DFT results

| formula | symmetry | case | method | remark | result | expt. |
|---|---|---|---|---|---|---|
| monoclinic ZrCl4 | P2/c, monoclinic | shear strain of +0.75% between the [010] and [001] directions | LDA | doubtful | directionally averaged hole effective mass (harmonic mean) 1.361 m0 | - |
| hexagonal ZrSeTe | P63mc, hexagonal | - | rev-vdW-DF2 | - | min. optical phonon freq. at Γ (imag. as negative) 16.16 1/cm | - |
| cubic CoFe | Pm-3m, cubic | - | GGA-PBEsol | - | B_0 217 GPa | bulk modulus 188 GPa (300 K) |
| trigonal ordered Ga0.75Al0.25P | P3m1, trigonal | - | GFN1-xTB (tight binding) | - | V/N 22 Å³/atom | - |
| tetragonal Pb3C2Ge | I-4m2, tetragonal | - | PET-MAD-S 1.6 (machine-learned potential) | - | B_0 63 GPa | - |
| monoclinic Ag2In3 | C2/m, monoclinic | - | SevenNet-0 (machine-learned potential) | - | min. optical phonon freq. at Γ (imag. as negative) 28.90 1/cm | - |
| In2O3 | Pbcn | +1% biaxial strain in the (001) plane | r²SCAN | - | strain-induced change in total energy 2.089 meV atom⁻¹; mean in-plane normal stress in the tension-positive convention 2.958 GPa | - |
| GeSnI4 | - | sheet | GGA-PBE | - | a-axis length 4.422 Å; length of lattice vector b 7.733 Å; mean nearest-neighbour (NN) spacing 3.078 Å; thickness d from the bottommost to the topmost atom 3.654 Å; shortest Ge–neighbor distance in the first coordination shell 3.050 Å; longest Ge–neighbour distance in the first coordination sphere 3.058 Å | - |
| cubic GaP | F-43m, cubic | lattice fixed to that of InP | PBEsol+D3(BJ) | without LO-TO splitting | highest phonon wavenumber at q = 0 (without LO–TO splitting) 288 1/cm | unstrained GaP (zinc blende, F-43m): highest zone-centre phonon 367.3 cm⁻¹ (300 K, Raman scattering) |
| cubic BaSnO3 | Pm-3m | -1.2% biaxial strain in the (110) plane | rigid-ion Morse (force field) | without LO-TO splitting | highest phonon wavenumber at q = 0 (without LO–TO splitting) 703 1/cm | BaSnO3 (cubic perovskite, Pm-3m): highest zone-centre phonon 723 cm⁻¹ (single crystal, LO3 mode, flux-grown, far-IR spectroscopy) |
| hexagonal Hf3N2S3 | P-62m, hexagonal | - | GGA-PBEsol | - | theoretical density 8.885 g cm⁻³; mean nearest-neighbour (NN) spacing 2.400 Å; a-axis length 6.720 Å; lattice constant c 3.153 Å; ⟨d_NN⟩ (N site, 6-fold coordination) 2.562 Å | - |
| orthorhombic TiPtSi | Pnma, orthorhombic | -4.5% (001) biaxial strain | r²SCAN | - | min. optical phonon freq. at Γ (imag. as negative) 88.37 1/cm | - |
| tetragonal ordered Ta0.5Nb0.5Co3 | P4/mmm, tetragonal | +1.2% (100) biaxial strain | GGA-PBE | - | near-Fermi-level density of states (DOS, window half-width ≈ 0.2 eV) 1.055 states/eV per atom; strain-induced change in total energy 3.884 meV atom⁻¹; mean in-plane normal stress in the tension-positive convention 4.326 GPa | - |
| tetragonal Co4AgCu3 | I4/mmm, tetragonal | [001] axis strained uniaxially by +0.8% | GGA-PBE | - | near-Fermi-level density of states (DOS, window half-width ≈ 0.2 eV) 0.987 states/eV per atom; spin polarisation of the electronic states near the Fermi level -70.89 %; maximum local spin moment 1.805 Bohr magnetons; strain-induced change in total energy 0.095 meV atom⁻¹ | - |
| monoclinic GeBiSbTe4 | C2/m, monoclinic | -0.8% (001) biaxial strain | RPBE | - | calculated band gap 0.0 eV | unstrained GeBiSbTe4 (trigonal, R-3m): band gap 0.2 eV |
| η-AuSn4 | Ccce, orthorhombic | +1.6% (010) biaxial strain | r2SCAN+rVV10 | - | near-Fermi-level density of states (DOS, window half-width ≈ 0.2 eV) 0.421 states/eV per atom | - |